Computed values

[PBE] L10 NiFe, -1% biaxial strain in the (001) plane: volume = 11.2 Å³ per atom [measured: unstrained NiFe (P4/mmm): volume 11.49 Å³/atom (diffraction)]
[HSE06@PBE] Li2TaNbO6 (R-3, No. 148): theoretical electronic band gap = 4.83 eV
[TPSS] VPt2Si3 (Pmc21) (remark: doubtful: it includes the strain energy of another functional's geometry): ΔH_f = -0.62 eV per atom
[PBEsol] KVSe2 (R3m): DOS within ~0.2 eV of E_F = 1.069 states/eV per atom, mean Fermi velocity ⟨v_F⟩ = 0.937 10⁵ m/s, spin polarization P close to the Fermi level = 100 %, largest on-site spin moment = 1.863 Bohr magnetons
[r2SCAN+rVV10] ZrSi2 (Fddd): DOS within ~0.2 eV of E_F = 0.307 states/eV per atom
[PBE+D3(BJ)] gallium monophosphide (P-6m2, No. 187): theoretical electronic band gap = 0.00 eV [measured: GaP (cubic (Td)): band gap 2.35 eV (single crystal, indirect)]
[MACE-MPA-0 (machine-learned potential)] ZnIn2SiO6 (P-6m2, No. 187): Hill shear modulus = 31.20 GPa, isotropic Young's modulus in the Voigt–Reuss–Hill (VRH) scheme = 83.43 GPa, C11 = 194.9 GPa, C12 = 150.5 GPa, C13 = 60.00 GPa, C33 = 60.58 GPa
[PBE] NaIn (Fd-3m): DOS within ~0.2 eV of E_F = 0.267 states/eV per atom, mean Fermi velocity ⟨v_F⟩ = 7.369 10⁵ m/s, directionally averaged bare plasma frequency = 3.812 eV, ρ_0λ averaged over transport directions = 27.08 10⁻¹⁶ Ω m²